Simulation summary

According to r2SCAN, the (10-13) surface of Hf$_{4}$WC$_{5}$ (space group P6$_{3}$/mmc, #194) (remark: perhaps lowered by a distortion) has an E$_{surf}$ of 3.0 J m⁻².
At the r2SCAN level, Ni$_{6}$CdSnN$_{2}$ (space group Fm-3m, #225) shows a B$_{0}$ of 203 GPa.
At the r2SCAN level, DySF (space group P4/nmm, #129) (face: (0 0 1)) shows an A({001})/A$_{total}$ from the Wulff construction of 37 %.
At the r2SCAN+rVV10 level, Cs2AgAlF6 (space group Fm-3m) shows an energy of the next band above the CBM at the same k-point, relative to the CBM of 3.33 eV, a minimum splitting between the top two valence bands near the VBM of 0.00 eV, a m$_{h}$* along the lightest direction of 11.09 m₀, an effective hole mass m$_{h}$* along the direction of largest mass of 11.09 m₀, an abs(E$_{v}$↑ − E$_{v}$↓) of 0.00 eV and a splitting between the top two valence bands at the VBM of 0.34 eV.
At the r2SCAN level, SiC (space group P6$_{3}$, #173) shows a calculated E$_{gap}$ of 2.9 eV. When SiC (6-layer polytype, P63mc) is measured, the band gap is 3.02 eV (optical).
At the a fit to the RPA's screening (on r2SCAN's bands) level, Cd4SeS3 (space group Pmn21) shows a range-separation parameter of the model dielectric function of 1.21 Å⁻¹.
At the r2SCAN level, NaCo4Al2As2 (space group P4/mmm) shows an enthalpy of formation of -0.3 eV/atom.
According to r2SCAN+U, H at an interstitial site in CaCeAlGeO$_{6}$ (space group R3, #146) (remark: may include the filling of a band) has a binding energy for single-H insertion of -3.45 eV.
According to r2SCAN, Zr4As5 (space group P-3m1) has a modulus of elasticity in shear of 43 GPa and a modulus of elasticity in tension of 113 GPa.
At the r2SCAN+rVV10 level, the (0001) surface of TlCrS2 (space group R-3m) shows an E$_{surf}$ of 0.3 J m⁻².
At the r2SCAN level, LaZr$_{2}$N$_{4}$ (space group Fd-3m, #227) shows a mean atomic volume of 15 Å³/atom.
According to r2SCAN, Rb$_{4}$Hf$_{2}$B$_{7}$N$_{7}$F$_{12}$ (space group P3, #143) has a density of 3.72 g/cm3 and a cohesive energy of the solid of 5.87 eV/atom.
At the r2SCAN level, the (1 3 1) surface of Rb$_{3}$GdMgHfO$_{6}$ (space group C2, #5) shows an E$_{surf}$ of 0.5 J m⁻².
According to r2SCAN, ScTaS (space group P4/nmm, #129) has a magnetic moment of 0.0 μB per atom.
According to r2SCAN, CsIO$_{3}$ (space group R3m, #160) has an enthalpy of formation of -1.0 eV/atom. Experiment gives CsIO3 (phase not stated) a formation enthalpy of -526.3 kJ/mol (298 K).
According to r2SCAN, TiNiCu$_{2}$ (space group Pmmn, #59) has a B$_{0}$ of 172 GPa.